At the LDA level, α-MoSi2 (under 12 GPa pressure) shows a cell volume per atom of 12 A^3/atom. In the lab, MoSi2 (I4/mmm) at ambient pressure shows a volume of 13.42 Å³/atom (diffraction).
At the GGA-PBEsol level, Ag3Bi2PS6 in P-3m1, No. 164 shows a cell volume per atom of 20 A^3/atom.
At the SevenNet-0 (machine-learned potential) level, NbNiSi in P4222 shows a cell volume per atom of 16 A^3/atom.
According to PET-MAD-S 1.6 (machine-learned potential), VCrH in Cm (+1.5% biaxial strain in the (001) plane) has a cell volume per atom of 9 A^3/atom.
At the PET-MAD-S 1.6+D3(BJ) (machine-learned potential) level, anatase-type O2Zr shows a cell volume per atom of 14 A^3/atom. When O2Zr (P21/c) is measured, the volume is 11.72 Å³/atom (diffraction).
At the r²SCAN level, GeO2 in Fm-3m, No. 225 shows a cell volume per atom of 9 A^3/atom. As measured, GeO2 (P42/mnm) has a volume of 9.21 Å³/atom (diffraction).
At the PET-MAD-S 1.6 (machine-learned potential) level, CoNiAl2 in Pmm2 shows a cell volume per atom of 12 A^3/atom.
According to MACE-MPA-0 (machine-learned potential), CuPt-ordered GaInP2 (under 1.5 GPa pressure) has a cell volume per atom of 23 A^3/atom.
According to r2SCAN+D4, ClLi in F-43m, No. 216 has a cell volume per atom of 20 A^3/atom. In experiments on ClLi (Fm-3m), the volume is 17.00 Å³/atom (diffraction).
According to Stillinger-Weber (force field), Cd2ZnS3 in I-4m2 (-3% biaxial strain in the (001) plane) has a cell volume per atom of 22 A^3/atom.
At the GGA-PBE level, CoAl in Pmm2 (-1.5% uniaxial strain along [001]) shows a cell volume per atom of 12 A^3/atom.
At the LDA level, hexagonal FeTe in P63/mmc (+0.5% uniaxial strain along [0001]) (remark: doubtful) shows a cell volume per atom of 18 A^3/atom. Experiment gives unstrained FeTe (P63/mmc) a volume of 17.67 Å³/atom (diffraction).